Calculated properties

Compound & Space group & Case & Functional & Atomic volume [Å³ per atom] & measured \\
\hline
AgInSn & P6$_3$mc & - & LDA & 23.2 & - \\
Sc2SnS4 & C2/m & - & LDA & 22.1 & - \\
MgPt4AgSb & P4/mmm & - & r2SCAN+SOC & 17.2 & - \\
W$_2$V$_2$Ge$_3$Si$_5$ & P4mm & - & HSE06 & 13.5 & - \\
Sc$_4$HfAg & P4/mmm & - & WC & 21.8 & - \\
ordered W$_{0.5}$Mo$_{0.5}$Ge$_2$ & C2/m & - & PBEsol & 14.9 & - \\
Pt$_2$CoNiCu$_2$Al$_4$ & Cm & - & PET-OMat-S (machine-learned potential) & 14.7 & - \\
RhPt$_3$ & Pm$\bar{3}$m & - & TM & 14.7 & - \\
ordered Si$_{0.5}$Ge$_{0.25}$Sn$_{0.25}$ & R3m & biaxially strained by +2.4% in the (0001) plane & PET-MAD-S 1.6 (machine-learned potential) & 25.0 & - \\
In2TeSSe & Cc & - & r2SCAN & 35.4 & - \\
Si$_7$C & Amm2 & biaxially strained by -2% in the (010) plane & MACE-MPA-0 (machine-learned potential) & 17.2 & - \\
half-Heusler MgCuSb & - & - & PET-OMat-S (machine-learned potential) & 20.2 & volume = 19.55 Å³/atom (diffraction) \\
Ti2Ir & I4/mcm & - & r2SCAN & 16.9 & - \\
TaRuPtPd & Pmmm & - & TM & 14.9 & - \\
Zr2TiSn & P4/mmm & - & SevenNet-l3i5 (machine-learned potential) & 21.1 & - \\
Mg2Y2HgAu3 & I4mm & - & PBEsol & 20.6 & - \\